First-principles data

SnTiNb2S8 (C2, No. 5), free-standing 2D crystal, 1 monolayer
functional: r2SCAN+SOC
density of states within about 0.2 eV of the Fermi energy: 0.409 states/eV per atom

La8P4S3 (C2/m, No. 12), neutral vacancy on the La sublattice (next to 3 P and 3 S), 30-atom host supercell, chemical potentials taken from the elemental phases
functional: LDA
remark: doubtful: it includes the strain energy of another functional's geometry
formation energy: 4.63 eV

SnPtS2Te2 (P3m1, No. 156), As-on-S substitution (site 1 of 2), 1 of 8 replaced
functional: r2SCAN+D3(BJ)
cell length a: 3.878 Å
lattice constant c: 11.36 Å
mean dopant–neighbour distance over the 3 closest atoms: 2.688 Å
change in average atomic volume: -2.435 %

ordered GaSe0.25S0.75 (C2/m, No. 12), free-standing 2D crystal, 2 layers thick
functional: HSE06+D3
computed lowest direct band-gap energy E_dir: 2.922 eV

NaBa3SrTa3O12 (R-3m, No. 166)
functional: r2SCAN
remark: doubtful
hole eff. mass (directional harmonic avg.): 3.525 m_e

Co2Ag2Cu, thin film exposing the (001) face, thickness ≈ 11 Å, indices referred to the ordered cell
functional: PBEsol+DMFT
maximum dynamically screened moment of a d shell in the paramagnetic state: 1.362 μB
instantaneous d-shell moment (maximum over sites): 1.765 μB
quasiparticle mass renormalisation: 3.882

6R-TaSe2 (R3m), Br substituting for Se (site 1 of 4), 1 in 16
functional: r2SCAN+D3(BJ)
density of states within about 0.4 eV of the Fermi energy: 0.573 states/eV per atom

RbLiRuF6 (P312, No. 149), (11-20) surface, 5.3 Å slab
functional: HSEsol
remark: doubtful: the run may have ended in a false, metastable or unconverged electronic or spin state
maximum local spin moment: 1.581 μB

InGa5N6 (C2, No. 5), (100) surface, 14.6 Å slab
functional: PBEsol
computed VBM–CBM gap: 1.17 eV

Mn2Fe3Ni5 (P2/m, No. 10), neutral vacancy on the Fe sublattice (next to 3 Fe, 1 Mn and 8 Ni), 30-atom supercell
functional: PBEsol
remark: doubtful
spin polarisation of the electronic states near the Fermi level: -17.19 %
net magnetic moment of the simulation cell (spin only): 26.72 μB
maximum local spin moment: 2.691 μB

PtNi2Cu3 (R-3m)
functional: PBEsol
softest optical mode frequency at q = 0 (negative if unstable): 78.17 1/cm

MgZn2Se3 (I-4m2, No. 119), neutral vacancy on the Mg sublattice, 30-atom host supercell, chemical potentials taken from the elemental phases
functional: r2SCAN+D3(BJ)
formation energy: 5.17 eV

Ga6SbAs5 (P31m, No. 157)
functional: PBEsol
V/N: 23.9 Å³/atom

PuIn (P4/mmm, No. 123), (110) surface, 8.8 Å slab
functional: r2SCAN+SOC
vacuum work function: 3.65 eV

Hf3Ni2Si4 (C2/m, No. 12), As-on-Si substitution (3-fold site), 1 of 12 replaced
functional: PET-OMat-S (machine-learned potential)
ΔE_sub: 0.81 eV

Ni3B (Cmcm), (100) surface, 6.8 Å film
functional: r2SCAN
γ_surf: 2.81 J/m^2

W2CoPt (I4/mmm, No. 139), (100) surface, 7.5 Å slab
functional: r2SCAN+rVV10
density of states within about 0.2 eV of the Fermi energy: 0.812 states/eV per atom

Hf2Mo3Cr (R-3m), neutral Mo vacancy, 24-atom cell
functional: HSE06
density of states within about 0.4 eV of the Fermi energy: 0.630 states/eV per atom

SrRhSn (P4/nmm, No. 129), neutral vacancy on the Sn sublattice, 24-atom supercell
functional: r2SCAN
density of states within about 0.4 eV of the Fermi energy: 0.690 states/eV per atom

Fe2P2O7 (P21/c, No. 14)
functional: PBEsol
maximum local spin moment: 3.469 μB

RuPdGaAl (F-43m, No. 216)
functional: r2SCAN
ΔEf: -0.65 eV/atom

Ti2IrRhNi2Al2 (P-4m2, No. 115), Nb-on-Ti substitution, 1 of 8 replaced
functional: r2SCAN
cell length a: 4.251 Å
lattice constant c: 5.996 Å
mean dopant–neighbour distance over the 8 closest atoms: 2.628 Å
change in average atomic volume: 0.807 %

LaH2Cl (R-3m, No. 166), free-standing 2D crystal, 3 layers thick
functional: TASK
EA: 3.16 eV

CaSiN2 (I-42d, No. 122), Sb-on-Si substitution, 1 of 16 replaced
functional: OFR2
net magnetic moment of the simulation cell (spin only): 1 μB
maximum local spin moment: 0.146 μB

KLaO2 (P63/mmc, No. 194), Ca-on-K substitution, 1 of 8 replaced
functional: MS1
remark: doubtful: it includes the strain energy of another functional's geometry
ΔE_sub: 0.78 eV

MgTiPt6 (P4/mmm, No. 123)
functional: r2SCAN+SOC
density of states within about 0.4 eV of the Fermi energy: 0.566 states/eV per atom

Sr2Pb (Pnma, No. 62)
functional: r2SCAN
cell length a: 8.520 Å
lattice constant b: 5.430 Å
lattice constant c: 10.15 Å
ρ: 5.411 g/cc
mean nearest-neighbour distance: 3.401 Å
minimum interatomic distance: 3.352 Å
expt.: a = 8.445, b = 5.391, c = 10.139 Å (diffraction, on the paper's own axes)

Y6CoNiTe2 (Pm, No. 6)
functional: BEEF-vdW
remark: doubtful: it includes the strain energy of another functional's geometry
mixing energy relative to Y3CoTe and Y3NiTe in the P21/m structure: 0.084 meV atom⁻¹

LaHfRh2 (P4/mmm, No. 123)
functional: PBEsol
elastic modulus C13: 106.0 GPa
elastic modulus C33: 207.6 GPa
elastic modulus C44: 22.48 GPa
polycrystalline Poisson's ratio ν (Hill average): 0.386
polycrystalline longitudinal elastic wave velocity vl: 3.948 km s⁻¹
transverse sound velocity vt of the polycrystalline aggregate: 1.699 km s⁻¹

Ti2WGe2 (P4/mbm, No. 127), neutral N in an interstitial position, 30-atom host supercell, chemical potentials taken from the elemental phases
functional: r2SCAN-L
remark: doubtful: it includes the strain energy of another functional's geometry
formation energy: -0.75 eV

double perovskite Sr2InSbO6, neutral vacancy on the In sublattice, 40-atom host supercell, chemical potentials taken from the elemental phases
functional: PBEsol
formation energy: 8.28 eV

RuPt2CuAl8 (P422), neutral Pt vacancy (next to 8 Al and 2 Cu), 24-atom cell
functional: r2SCAN
density of states within about 0.4 eV of the Fermi energy: 0.403 states/eV per atom